crystal	space group	case	lab value	functional	result
Ba1 O6 Sr1 Ti2	P4/mmm	uniaxial strain ∥ [110]: -1%	-	DFT (PBE)	unit-cell parameter a 5.621 angstrom; unit-cell edge length c 3.992 angstrom; crystallographic density Dx 5.486 g/cm3; mean nearest-neighbour distance 2.148 angstrom; smallest first-neighbour distance of titanium 1.974 angstrom; longest center-to-vertex distance in the Ti coordination polyhedron 2.000 angstrom
open-framework Si (Si24)	-	biaxially strained by -3% in the (100) plane	Si (Cmcm): a = 3.815, b = 10.684, c = 12.628 Å (single crystal, 100 K, single-crystal X-ray diffraction, on the paper's own axes); unstrained Si (Si24, Cmcm): density 2.163 g/cm³	DFT (PBEsol)	unit-cell parameter a 3.897 angstrom; cell parameter along the b axis 10.37 angstrom; unit-cell edge length c 12.28 angstrom; crystallographic density Dx 2.256 g/cm3; mean nearest-neighbour distance 2.288 angstrom; smallest first-neighbour distance of silicon 2.283 angstrom
C2 Ge2 Si3 Ta1	Cmm2	under 5 GPa	-	r2SCAN meta-GGA	unit-cell parameter a 6.621 angstrom; cell parameter along the b axis 7.457 angstrom; unit-cell edge length c 4.737 angstrom; crystallographic density Dx 6.170 g/cm3; mean nearest-neighbour distance 2.031 angstrom; average nearest-neighbor distance at the 4-coordinate Ta site 2.385 angstrom
Hf3 N6 Nb2 Ti1	P-3m1	biaxially strained by +0.75% in the (0001) plane	-	r2SCAN meta-GGA	unit-cell parameter a 3.167 angstrom; unit-cell edge length c 15.27 angstrom; crystallographic density Dx 10.68 g/cm3; mean nearest-neighbour distance 2.215 angstrom; smallest first-neighbour distance of nitrogen 2.204 angstrom; longest center-to-vertex distance in the N coordination polyhedron 2.268 angstrom
Ba2SrPbO	P4/mmm	-	-	DFT (PBE)	unit-cell parameter a 5.505 angstrom; unit-cell edge length c 5.283 angstrom; crystallographic density Dx 6.071 g/cm3; mean nearest-neighbour distance 2.921 angstrom; smallest first-neighbour distance of lead 3.815 angstrom; longest center-to-vertex distance in the Pb coordination polyhedron 3.893 angstrom
KBe2BO3F2	R-3c	-	a = 4.429, c = 37.11 Å (R-3c layered structure, 300 K, synchrotron powder XRD); KBe2BO3F2 (R32): density 2.4 g/cm³ (single crystal)	DFT (PBEsol)	unit-cell parameter a 4.432 angstrom; unit-cell edge length c 37.60 angstrom; crystallographic density Dx 2.398 g/cm3; mean nearest-neighbour distance 1.598 angstrom; smallest separation between any beryllium atom and another atom 1.531 angstrom
Li7 Sn2	Cmmm	uniaxial strain ∥ [010]: +0.5%	Li7 Sn2 (Cmmm): a = 9.8, b = 13.8, c = 4.75 Å (diffraction, on the paper's own axes); unstrained Li7 Sn2 (orthorhombic, Cmmm): density 2.99 g/cm³ (directly measured density)	r2SCAN meta-GGA	unit-cell parameter a 9.741 angstrom; cell parameter along the b axis 13.83 angstrom; unit-cell edge length c 4.698 angstrom; crystallographic density Dx 3.001 g/cm3; mean nearest-neighbour distance 2.733 angstrom; smallest first-neighbour distance of tin 2.818 angstrom
kieserite-type MgH₂SeO₅	-	uniaxial strain ∥ [010]: +3%	-	DFT (PBE)	unit-cell parameter a 6.919 angstrom; cell parameter along the b axis 8.551 angstrom; unit-cell edge length c 7.695 angstrom; crystallographic density Dx 3.002 g/cm3; mean nearest-neighbour distance 1.488 angstrom; smallest first-neighbour distance of selenium 1.659 angstrom
B2 Nb1 Ta1	Pm	-	-	DFT (PBEsol)	unit-cell parameter a 3.271 angstrom; cell parameter along the b axis 3.147 angstrom; unit-cell edge length c 4.629 angstrom; crystallographic density Dx 11.01 g/cm3; mean nearest-neighbour distance 2.135 angstrom
Co1 Mn1 Ni2	Pmmm	uniaxial strain ∥ [100]: +0.5%	-	DFT (PBEsol)	unit-cell parameter a 2.474 angstrom; cell parameter along the b axis 3.495 angstrom; unit-cell edge length c 4.943 angstrom; crystallographic density Dx 8.984 g/cm3; mean nearest-neighbour distance 2.442 angstrom; smallest first-neighbour distance of cobalt 2.459 angstrom
K3VF8	Cmcm	-	-	PBE+U	unit-cell parameter a 8.344 angstrom; cell parameter along the b axis 16.19 angstrom; unit-cell edge length c 7.133 angstrom
Ba2 Cu3 O8 Y1	P4/mmm	biaxially strained by +2% in the (001) plane	-	r2SCAN meta-GGA	unit-cell parameter a 3.964 angstrom; unit-cell edge length c 11.28 angstrom; crystallographic density Dx 6.394 g/cm3; mean nearest-neighbour distance 2.122 angstrom; smallest first-neighbour distance of barium 2.756 angstrom; longest center-to-vertex distance in the Ba coordination polyhedron 2.803 angstrom
Mo1 S1 Se1	P-6m2	uniaxial strain ∥ [0001]: -1%	-	PBE+D3(BJ)	unit-cell parameter a 3.211 angstrom; unit-cell edge length c 12.26 angstrom; crystallographic density Dx 6.278 g/cm3; mean nearest-neighbour distance 2.463 angstrom; smallest first-neighbour distance of sulfur 2.413 angstrom; longest center-to-vertex distance in the S coordination polyhedron 2.413 angstrom
Na2ScBiSb	P4/nmm	-	-	DFT (PBEsol)	unit-cell parameter a 4.231 angstrom; unit-cell edge length c 16.94 angstrom; crystallographic density Dx 4.617 g/cm3; mean nearest-neighbour distance 3.040 angstrom; smallest first-neighbour distance of bismuth 3.002 angstrom; longest center-to-vertex distance in the Bi coordination polyhedron 3.487 angstrom
F2 N1 Na4 P1	P3m1	-	-	DFT (PBE)	unit-cell parameter a 3.803 angstrom; unit-cell edge length c 10.84 angstrom; crystallographic density Dx 2.141 g/cm3; mean nearest-neighbour distance 2.219 angstrom; smallest first-neighbour distance of sodium 2.198 angstrom; longest center-to-vertex distance in the Na coordination polyhedron 2.614 angstrom
Ge1 O8 Si1 Zr2	R3m	under 3 GPa	-	DFT (PBE)	unit-cell parameter a 5.891 angstrom; unit-cell edge length c 28.98 angstrom; crystallographic density Dx 2.352 g/cm3; mean nearest-neighbour distance 1.719 angstrom; smallest first-neighbour distance of silicon 1.622 angstrom; longest center-to-vertex distance in the Si coordination polyhedron 1.628 angstrom
Mo3 S8 Ta1	Imm2	uniaxial strain ∥ [010]: -0.5%	-	PBE+D3(BJ)	unit-cell parameter a 3.191 angstrom; cell parameter along the b axis 23.77 angstrom; unit-cell edge length c 5.531 angstrom; crystallographic density Dx 5.740 g/cm3; mean nearest-neighbour distance 2.409 angstrom; smallest first-neighbour distance of molybdenum 2.406 angstrom
Ge1 Se1 Sn1 Te1	Pmc2₁	biaxially strained by -1% in the (100) plane	-	r²SCAN+rVV10	unit-cell parameter a 4.152 angstrom; cell parameter along the b axis 4.532 angstrom; unit-cell edge length c 11.68 angstrom; crystallographic density Dx 6.015 g/cm3; mean nearest-neighbour distance 2.645 angstrom; smallest first-neighbour distance of selenium 2.506 angstrom
Ba1 O6 Pb1 Sn2	Amm2	biaxially strained by -3% in the (100) plane	-	r2SCAN meta-GGA	unit-cell parameter a 8.390 angstrom; cell parameter along the b axis 5.639 angstrom; unit-cell edge length c 5.669 angstrom; crystallographic density Dx 8.395 g/cm3; mean nearest-neighbour distance 2.142 angstrom; smallest first-neighbour distance of lead 2.465 angstrom
Ge1 Si4	C2/m	-	-	DFT (PBE)	unit-cell parameter a 12.94 angstrom; cell parameter along the b axis 3.907 angstrom; unit-cell edge length c 9.551 angstrom; crystallographic density Dx 2.924 g/cm3; mean nearest-neighbour distance 2.376 angstrom; β angle of the conventional unit cell 119.5 °
Cd4 S1 Se2 Te1	Pm	uniaxial strain ∥ [010]: +1.5%	-	DFT (PBE)	unit-cell parameter a 7.179 angstrom; cell parameter along the b axis 4.480 angstrom; unit-cell edge length c 7.585 angstrom; crystallographic density Dx 5.222 g/cm3; mean nearest-neighbour distance 2.652 angstrom; smallest first-neighbour distance of tellurium 2.807 angstrom
Ni4 Pt2 Si3	Amm2	uniaxial strain ∥ [010]: +1%	-	DFT (PBE)	unit-cell parameter a 3.285 angstrom; cell parameter along the b axis 11.17 angstrom; unit-cell edge length c 6.265 angstrom; crystallographic density Dx 10.24 g/cm3; mean nearest-neighbour distance 2.341 angstrom; smallest first-neighbour distance of platinum 2.353 angstrom
O6 Pb1 Sn1 Sr2	P4/mmm	-	-	DFT (PBEsol)	unit-cell parameter a 4.147 angstrom; unit-cell edge length c 8.307 angstrom; crystallographic density Dx 6.942 g/cm3; mean nearest-neighbour distance 2.218 angstrom
Cu2 Ga1 Mn1 Te4	I-4	biaxially strained by +0.8% in the (001) plane	-	DFT (PBEsol)	unit-cell parameter a 5.986 angstrom; unit-cell edge length c 11.85 angstrom; crystallographic density Dx 5.961 g/cm3; mean nearest-neighbour distance 2.560 angstrom; smallest first-neighbour distance of gallium 2.643 angstrom; longest center-to-vertex distance in the Ga coordination polyhedron 2.643 angstrom
Fe2 Se1 Te1	P-6m2	under 3 GPa	-	DFT (PBEsol)	unit-cell parameter a 3.962 angstrom; unit-cell edge length c 17.70 angstrom; crystallographic density Dx 6.587 g/cm3; mean nearest-neighbour distance 2.337 angstrom; average Fe-site bond length (first coordination sphere) 2.350 angstrom
Ca1 O6 Sn2 Sr1	P4/mmm	-	-	DFT (PBE)	unit-cell parameter a 4.085 angstrom; unit-cell edge length c 8.168 angstrom; crystallographic density Dx 5.619 g/cm3; mean nearest-neighbour distance 2.206 angstrom
Ca1 Hf2 O6 Sr1	P4/mmm	under 2.5 GPa	-	DFT (PBEsol)	unit-cell parameter a 4.058 angstrom; unit-cell edge length c 8.114 angstrom; crystallographic density Dx 7.217 g/cm3; mean nearest-neighbour distance 2.191 angstrom; smallest first-neighbour distance of hafnium 2.013 angstrom; longest center-to-vertex distance in the Hf coordination polyhedron 2.045 angstrom
Al1 In3 N4	Cm	-	-	r2SCAN meta-GGA	unit-cell parameter a 12.61 angstrom; cell parameter along the b axis 3.424 angstrom; unit-cell edge length c 5.955 angstrom; crystallographic density Dx 6.247 g/cm3; mean nearest-neighbour distance 2.021 angstrom; β angle of the conventional unit cell 117.8 °
MgZnSiO4	I212121	-	-	DFT (PBEsol)	unit-cell parameter a 6.514 angstrom; cell parameter along the b axis 6.830 angstrom; unit-cell edge length c 7.132 angstrom; crystallographic density Dx 3.804 g/cm3; mean nearest-neighbour distance 1.739 angstrom; smallest first-neighbour distance of magnesium 1.970 angstrom
S1 Se1 Sn2	R-3m	biaxially strained by -3% in the (10-10) plane	-	DFT (PBE)	unit-cell parameter a 4.272 angstrom; unit-cell edge length c 20.00 angstrom; crystallographic density Dx 5.666 g/cm3; mean nearest-neighbour distance 2.913 angstrom; smallest first-neighbour distance of selenium 2.982 angstrom; longest center-to-vertex distance in the Se coordination polyhedron 3.003 angstrom
Ta6 Ti1	R-3	biaxially strained by +1.5% in the (0001) plane	-	DFT (PBEsol)	unit-cell parameter a 12.44 angstrom; unit-cell edge length c 2.775 angstrom; crystallographic density Dx 15.18 g/cm3; mean nearest-neighbour distance 2.775 angstrom; smallest first-neighbour distance of tantalum 2.775 angstrom; longest center-to-vertex distance in the Ta coordination polyhedron 2.885 angstrom
Al6 Co1 Si4 Y2	R-3m	-	-	DFT (PBE)	unit-cell parameter a 4.095 angstrom; unit-cell edge length c 50.90 angstrom